LiGeTaO5 (C2/c)
functional: DFT-HSE06
mean atomic volume: 12.6 A^3/atom
experimental value: volume 12.59 Å³/atom (diffraction)

monoclinic Co2P5O16 (P2/c, #13)
functional: DFT-r2SCAN
compression modulus: 58 GPa

orthorhombic Ba4Ag4Si2Te9 (Pbam, #55)
functional: DFT-r2SCAN
remark: another defect is cheaper
lowest E_f (antisite pair): 2.03 eV

La9Ni5O19 (P4/mmm)
functional: DFT-r2SCAN
maximum magnetic moment on an individual atom: 1.50 μB
μ_0M_s: 0.00 T
spin polarization ratio at the Fermi energy (absolute value): 0.00 %
energy of the lowest non-ferromagnetic order relative to the ferromagnetic state: -62 meV per magnetic atom

LiCu7Sb8F48 (Fm-3m)
functional: DFT-r2SCAN
remark: the magnetic order is undecided
maximum magnetic moment on an individual atom: 0.06 μB
μ_0M_s: 0.00 T

imiterite (Ag2HgS2) (P21/c, #14)
functional: DFT-r2SCAN
formation energy from the elements: -0.16 eV/atom

tetragonal Rb4AuS (rubidium gold sulfide) (P4/nmm, #129)
functional: r²SCAN+rVV10
net magnetization: 0.00 μB/atom

Li2TeCl6 (P-31m)
functional: DFT-HSE06
calculated E_gap: 3.42 eV

Ca(VO)2(PO4)2 (Fdd2)
functional: r²SCAN+U
formation energy from the elements: -2.73 eV/atom

orthorhombic Hf4O (hafnium oxide) (Cmce, #64), (131) facet
functional: DFT-r2SCAN
workfunction: 3.59 eV

orthorhombic Ho2TeS2 (Immm, #71)
functional: DFT-HSE06
remark: 4f levels left out
calculated E_gap: 2.53 eV

orthorhombic TlTiWO5F (Ima2, #46)
functional: DFT-HSE06
calculated E_gap: 4.33 eV

orthorhombic intermetallic YNiGa (Pnma, #62)
functional: DFT-r2SCAN
mean atomic volume: 17.8 A^3/atom

monoclinic La2O2(O2) (C2/m, #12), Li in an interstitial position (Li(i))
functional: the study of a defect (r²SCAN, against HSE06's band edges)
defect formation enthalpy at mid-gap EF under the growth conditions most favourable to the defect: 1.07 eV
energy to form the interstitial from its elemental reservoir at a mid-gap Fermi level: -1.69 eV

orthorhombic intermetallic Li2Mg6Al (Fmmm, #69)
functional: DFT-r2SCAN
formation energy from the elements: -0.03 eV/atom

tetragonal CeNBr (P4/nmm, #129), Zn in an interstitial position (Zn(i))
functional: r²SCAN, against HSE06's band edges
remark: relaxed again to a c axis 13% longer than its try's
distance of the deepest charge transition level from the closer band edge: 0.46 eV

monoclinic Sr2P2Se6 (P21/c, #14)
functional: r²SCAN+rVV10
crystallographic density Dx: 4.43 g/cm³
decomposition energy ΔEd (compound minus competing phases): -154 meV per atom
E_coh: 3.86 eV/atom

monoclinic BaCuN (barium copper nitride) (C2/c, #15)
functional: DFT-r2SCAN
lowest E_f (antisite pair): 2.04 eV

orthorhombic MnFeB (manganese iron boride) (Fmmm, #69)
functional: revTPSS
net magnetization: 0.99 μB/atom

AlB2-type zirconium boride, C in an interstitial position (C(i))
functional: DFT-r2SCAN
remark: with the framework broken
C binding energy (one added atom): -4.52 eV

rhombohedral AlVO3 (aluminum vanadium oxide) (R-3, #148)
functional: r²SCAN+rVV10
remark: the magnetic order is undecided
net magnetization: 0.00 μB/atom

Mg6Bi2PN (Fm-3m)
functional: DFT-r2SCAN
elastic shear modulus: 42 GPa
modulus of elasticity: 103 GPa

monoclinic HfZr4N (hafnium zirconium nitride) (C2/c, #15), (71-1) facet
functional: DFT-r2SCAN
surface energy σ: 2.03 J/m²

monoclinic LuAM
functional: PBE0
calculated minimum direct band gap: 6.49 eV
calculated band gap including spin-orbit coupling: 6.45 eV
crystallographic density Dx: 7.64 g/cm³
decomposition energy ΔEd (compound minus competing phases): 31 meV per atom